Calculated properties

## Ruddlesden–Popper Mn₂Ca₃O₇ [Cmc2₁]
r2SCANh results
remark: not the ground state
calculated width of the largest electronic gap close to E_F: 1.763 eV
calculated highest occupied to lowest unoccupied eigenvalue gap: 1.763 eV
largest single-site spin moment (m_max): 2.659 μ_B
observed: band gap = 1.29 eV (polycrystal, 295 K, diffuse reflectance)

## Pb5ZnS5Te [Cm]
PBEsol+U results
calculated width of the largest electronic gap close to E_F: 0.925 eV
calculated highest occupied to lowest unoccupied eigenvalue gap: 0.925 eV

## AlGa₂In₂N₅ [I4̄m2]
DFT-LDA results
calculated width of the largest electronic gap close to E_F: 0.874 eV
calculated highest occupied to lowest unoccupied eigenvalue gap: 0.874 eV

## TlRuF₆ [R3̄]
LC-ωPBE results
calculated width of the largest electronic gap close to E_F: 8.066 eV
calculated highest occupied to lowest unoccupied eigenvalue gap: 8.066 eV
largest single-site spin moment (m_max): 1.951 μ_B

## Sn₂K₂S₅ [C2/c], neutral sulfur-site vacancy (VS) (site 3 of 3), calculated in a cell of 36 atoms
GGA-PBEsol results
calculated width of the largest electronic gap close to E_F: 1.184 eV
calculated highest occupied to lowest unoccupied eigenvalue gap: 1.184 eV
observed: undoped Sn2K2S5 (monoclinic, C2/c): band gap = 2.36 eV

## TiBa₂S₃Se [Immm]
HSE06 hybrid DFT results
calculated width of the largest electronic gap close to E_F: 0.458 eV
calculated highest occupied to lowest unoccupied eigenvalue gap: 0.458 eV

## tetragonal calcium tungstate
rVV10 results
calculated width of the largest electronic gap close to E_F: 4.141 eV
calculated highest occupied to lowest unoccupied eigenvalue gap: 4.141 eV

## AgTe₃I [Pmna]
HSE06 hybrid DFT results
calculated width of the largest electronic gap close to E_F: 1.900 eV
calculated highest occupied to lowest unoccupied eigenvalue gap: 1.900 eV

## cesium bismuth bromide perovskite
GGA-PBEsol results
calculated width of the largest electronic gap close to E_F: 2.383 eV
calculated highest occupied to lowest unoccupied eigenvalue gap: 2.383 eV
observed: optical gap = 2.58 eV (layered vacancy-ordered triple perovskite, powder, 300 K, diffuse reflectance)

## AlIn₆ScN₈ [C2/m]
HSE06 hybrid DFT results
calculated width of the largest electronic gap close to E_F: 1.675 eV
calculated highest occupied to lowest unoccupied eigenvalue gap: 1.675 eV

## lithium manganese(III) oxide [Fddd], lead-for-lithium substitution (PbLi), substitution level 1/8
B3LYP results
calculated width of the largest electronic gap close to E_F: 2.388 eV
calculated highest occupied to lowest unoccupied eigenvalue gap: 2.388 eV
total magnetization of the cell: 1 μ_B
largest single-site spin moment (m_max): 4.383 μ_B

## ThLi₂Rb₂O₄ [C2/m]
DSH results
calculated width of the largest electronic gap close to E_F: 6.904 eV
calculated highest occupied to lowest unoccupied eigenvalue gap: 6.904 eV

## orthorhombic gallium(III) selenide [Imm2], aluminum-for-gallium substitution (AlGa), substitution level 1/18
GGA-PBEsol results
calculated width of the largest electronic gap close to E_F: 0.542 eV
calculated highest occupied to lowest unoccupied eigenvalue gap: 0.542 eV
observed: undoped Ga2Se3 (phase not stated): band gap = 1.9 eV

## monoclinic CaGe₂O₅, potassium-for-calcium substitution (KCa), substitution level 1/4
DFT-LDA results
remark: doubtful
calculated width of the largest electronic gap close to E_F: 2.272 eV

## LiSb₃O₄Cl₂ [Amm2]
HSE06 hybrid DFT results
calculated width of the largest electronic gap close to E_F: 2.942 eV
calculated highest occupied to lowest unoccupied eigenvalue gap: 2.942 eV

## chalcopyrite zinc silicon arsenide [I4̄2d]
RS-DDH results
calculated width of the largest electronic gap close to E_F: 1.568 eV
calculated highest occupied to lowest unoccupied eigenvalue gap: 1.568 eV
observed: band gap = 1.7 eV (chalcopyrite, 300 K, direct)

## ordered Mg₀.₇₅Hg₀.₂₅Se [P4̄3m]
GGA-PBEsol results
calculated width of the largest electronic gap close to E_F: 1.334 eV
calculated highest occupied to lowest unoccupied eigenvalue gap: 1.334 eV

## SnPt2S4Se2 [P3m1]
HSE06+D3 results
calculated width of the largest electronic gap close to E_F: 1.247 eV
calculated highest occupied to lowest unoccupied eigenvalue gap: 1.247 eV

## In₃CuP₂Te₂ [P4̄m2], sulfur-for-phosphorus substitution (SP), substitution level 1/8
HSE06 hybrid DFT results
calculated width of the largest electronic gap close to E_F: 0.508 eV
calculated highest occupied to lowest unoccupied eigenvalue gap: 0.000 eV

## CsRb2Ag3Bi2 [R-3m], Hg substituting for Ag, 1 in 12
HSE06 hybrid DFT results
remark: doubtful: differences from other cells or methods may come from unequal k-meshes, smearings or other settings
calculated width of the largest electronic gap close to E_F: 1.360 eV

## MgTeMoO₆, vanadium-for-molybdenum substitution in a sheet, substitution level 1/4
HSEsol results
calculated width of the largest electronic gap close to E_F: 2.897 eV
calculated highest occupied to lowest unoccupied eigenvalue gap: 0.520 eV
total magnetization of the cell: 1 μ_B
largest single-site spin moment (m_max): 0.480 μ_B

## ordered In₀.₁₂₅Ga₀.₈₇₅N [Pm], magnesium-for-gallium substitution (MgGa) (site 2 of 7), substitution level 1/14
r2SCAN+rVV10 results
calculated width of the largest electronic gap close to E_F: 1.893 eV
calculated highest occupied to lowest unoccupied eigenvalue gap: 0.000 eV

## Ga4Al4NP7 [P1], Zn substituting for Ga (site 1 of 4), 1 in 8
HSE06 hybrid DFT results
calculated width of the largest electronic gap close to E_F: 0.793 eV
calculated highest occupied to lowest unoccupied eigenvalue gap: 0.000 eV

## La₂Se₂HF [P6̄m2], cadmium-for-lanthanum substitution (CdLa) (next to 3 H), substitution level 1/8
GGA-PBEsol results
calculated width of the largest electronic gap close to E_F: 1.433 eV
calculated highest occupied to lowest unoccupied eigenvalue gap: 0.000 eV